With r2SCANh, we obtain for LuTaO4 (I41md) a net magnetization of 0.00 μB/atom.
With r²SCAN, we obtain for MnFe3Ge2O8 (R3m) a volume of 10.6 Å³ per atom.
Calculations on Sr2GdOsO6 (C2/m) with r²SCAN (remark: the crystal is unstable) yield an energy required to liberate one O2 molecule of 4.61 eV per molecule.
Calculations on BaAuRuO5 (Imma) with r²SCAN yield a volume of 14.3 Å³ per atom.
Calculations on CsCu2AuSe2 (C2/m) with GGA-PBE yield a ΔH_f of -0.48 eV atom⁻¹.
With r2SCAN+rVV10, we obtain for Ho3SbS6 (R3) a ΔH_f of -1.84 eV atom⁻¹.
With r²SCAN, we obtain for Na2MoO3 (C2/m) a volume of 11.6 Å³ per atom.
Calculations on thallium cobalt trichloride (TlCoCl3) (Pnma) with r2SCAN+U+rVV10 yield a ρ of 5.35 g/cm3.
Calculations on Cs2LaBiS4 (R-3m) with r2SCAN+rVV10 yield a ΔH_f of -1.56 eV atom⁻¹.
With r²SCAN, we obtain for LuPtAs (P63/mmc) a net magnetization of 0.00 μB/atom.
With r2SCAN+rVV10, we obtain for Rb2Ac2SeS3 (R3m) a ΔH_f of -2.16 eV atom⁻¹.
With r2SCAN+rVV10, we obtain for NaNiHF2 (P4/mmm) a maximum magnetic moment on an individual atom of 1.39 μ_B, a saturation magnetic polarisation J_s of 0.00 T and a magnetic energy difference ΔE = E_other − E_FM (lowest-energy other order) of -290.7 meV per magnetic atom.
With GGA-PBE, we obtain for K2PtP2 (Cmcm) a computed E_gap of 0.68 eV.
Calculations on SrHf3O4N2 (P1) with r²SCAN yield a volume of 13.2 Å³ per atom.
With HSE06, we obtain for GdBi2O4Br (P4/mmm) a volume of 17.7 Å³ per atom. In the lab, it shows a volume of 17.40 Å³/atom (diffraction).
With r2SCAN+rVV10, we obtain for thorium ditelluride (ThTe2) (P-3m1) a volume of 40.0 Å³ per atom.